Calculated properties

With DFT (PBE), we obtain for Ge1 Si1 (#1) (P = 2.5 GPa) a lattice parameter a of 5.728 Å, a lattice parameter b of 5.881 Å, a c lattice constant of 5.881 Å, a mass density of 4.358 g/cc, an average nearest-neighbor distance of 2.392 Å and a shortest Ge–neighbor distance in the first coordination shell of 2.418 Å.

Calculations on Zn2Ga2O5 (P63/mmc) with DFT (r2SCAN) yield a calculated direct band gap of 1.658 eV.

Calculations on DyTaO4 (dysprosium orthotantalate) (#13) (uniaxial strain ε = -1% along [010]) with r2SCANh (remark: not the ground state) yield a calculated E_g of 3.96 eV.

Calculations on CdHg4ZnSe6 (Cm) (on the lattice of CdHg4ZnS6) with HSE03 yield a calculated E_g of 1.03 eV.

Calculations on As1 Ga2 In2 P3 (#8) (keeping the In2Ga2P3Sb lattice) with DFT (PBE) yield a calculated E_g of 0.00 eV.

With DFT (PBE), we obtain for gamma-zirconium monohydride (P = 3 GPa) a near-Fermi-level density of states (DOS, window half-width ≈ 0.2 eV) of 0.531 states/eV per atom and a mean carrier speed at the Fermi energy of 3.621 10⁵ m/s.

Calculations on Cu1 O2 Sn1 (#99) (P = 2 GPa) with PBE+D3(BJ) yield a lattice parameter a of 3.849 Å, a c lattice constant of 3.834 Å, a mass density of 6.264 g/cc, an average nearest-neighbor distance of 2.029 Å and an avg. NN distance at the Cu site (4 neighbors) of 1.953 Å.

Calculations on Al2 Ga1 In2 Sb5 (#8) (-3% equibiaxial strain in (001)) with rSCAN yield a CBM effective mass of 0.15 mₑ.

Calculations on LiBrF (I4/mmm) with B3LYP yield a calculated E_g of 1.92 eV.

With HSE06@PBE, we obtain for Na2 Nb1 O6 Ta1 (#25) (P = 3 GPa) a calculated direct band gap of 4.070 eV.

With rigid-ion Morse (force field), we obtain for cubic strontium titanium trioxide (#221) (+1.6% strain along [111], no Poisson relaxation) an elastic strain energy of 3.159 meV atom⁻¹ and an axial stress under uniaxial loading (tensile positive) of 5.171 GPa.

Calculations on B1 yttrium monoantimonide with DFT (PBEsol) yield a near-Fermi-level density of states (DOS, window half-width ≈ 0.2 eV) of 0.149 states/eV per atom, a melting temperature of 2219 K and a mean carrier speed at the Fermi energy of 7.474 10⁵ m/s. When it is measured, the melting point is 2583 K (congruent melting).